First-principles data

Formula & Symmetry & Case & Theory & Remark & Work function Φ [eV] & observed \\
\hline
cubic SrSi2(001) surface & - & 8.1 Å slab & WC & - & 3.36 & - \\
monoclinic CoNiSi2(100) surface & P21 & 13.2 Å slab & GGA-PBEsol & - & 5.00 & - \\
monoclinic PtCuAl2(001) surface & P21 & 14.5 Å slab & GGA-PBEsol & - & 4.57 & - \\
orthorhombic CoPtGeSi(100) surface & Pmn21 & 8.7 Å slab & GGA-PBEsol & - & 4.83 & - \\
FeSnAs & Pmn21 & (100) surface, 4.5 Å film & GGA-PBEsol & doubtful & 4.40 & - \\
trigonal CdZnNF(11-20) surface & P3m1 & 10.2 Å slab & GGA-PBEsol & - & 4.58 & - \\
MnNi2Ge2 & Cmcm & (001) surface, 9.9 Å film & GGA-PBE & - & 4.70 & - \\
NiAl & - & (110) surface slab, thickness ≈ 12 Å & GGA-PBE & - & 4.78 & - \\
bcc In(111) surface & - & 10.7 Å slab & SCAN & - & 3.98 & In (I4/mmm): work function 4.06 eV (photoemission) \\
Au & - & (110) film, about 9 Å thick, with Ag for the outermost Au & GGA-PBE & - & 4.23 & - \\
NiAl2 & Immm & (001) surface, 16.0 Å film & GGA-PBE & - & 4.11 & - \\
Heusler TiCo2Sn(110) surface & Fm-3m & 4.2 Å slab & LDA & - & 4.29 & - \\
SnBi2Te4 & - & I substituting for Te (6-fold site) in a sheet, 6.25% I & GGA-PBEsol & - & 4.09 & - \\
HfZrCN & R3m & (11-20) surface, 8.1 Å film & GGA-PBEsol & - & 3.22 & - \\
graphite (C) & P63/mmc & atomically thin sheet, thickness of 2 layers & r2SCAN+rVV10 & - & 4.31 & C (P63/mmc): work function 4.8 eV (film, 7 layers, Kelvin probe force microscopy in ultra-high vacuum) \\
TaTiSi2 & - & (100) film, about 10 Å thick (on the ordered crystal's own axes) & PBE+rVV10L & - & 4.17 & - \\
TiAl2 & Cmmm & (010) surface, 6.0 Å film & LDA & - & 4.17 & - \\
cubic NiSiAs(110) surface & F-43m & 7.9 Å slab & r²SCAN & - & 4.77 & - \\
HfSeTe & - & atomically thin sheet & GGA-PBE & - & 4.76 & - \\
4H-NbSe2 & P-6m2 & atomically thin sheet, thickness of 2 layers & LDA+SOC & - & 5.87 & NbSe2 (P63/mmc): work function 5.9 eV \\
monoclinic Ti2GeSi3(100) surface & C2 & 4.2 Å slab & r²SCAN & - & 4.27 & - \\
monoclinic PdNiSi2(010) surface & P21/m & 3.4 Å slab & GGA-PBEsol & - & 4.62 & - \\
MnP-type NiGe(010) surface & - & 5.1 Å slab & GGA-PBEsol & - & 4.58 & - \\
Bi5SbSeTe8 & - & neutral Bi-on-Te antisite (site 2 of 8) in a sheet, 30-atom cell & r2SCAN+D4 & doubtful & 5.17 & - \\
orthorhombic W5Mo(010) surface & Cmmm & 9.0 Å slab & r2SCAN+SOC & - & 4.86 & - \\
Laves phase Mg2Cu3Si(10-10) surface & - & 12.9 Å slab & GGA-PBEsol & - & 4.04 & - \\
Ni2Ge & P63/mmc & (10-10) surface, 3.5 Å film & GGA-PBE & - & 4.55 & - \\
rhombohedral VTaC2(10-10) surface & R-3m & 4.4 Å slab & GGA-PBE & - & 4.46 & - \\
B1 ScN(001) surface & - & 15.8 Å slab & GGA-PBEsol & - & 3.66 & - \\
orthorhombic AuCuSn2(001) surface & Pnnm & 8.7 Å slab & GGA-PBE & - & 4.41 & - \\
hexagonal HfZr(11-20) surface & P-6m2 & 7.9 Å slab & GGA-PBE & - & 3.11 & - \\
rhombohedral AgAl(11-20) surface & R-3m & 4.4 Å slab & GGA-PBE & - & 4.46 & - \\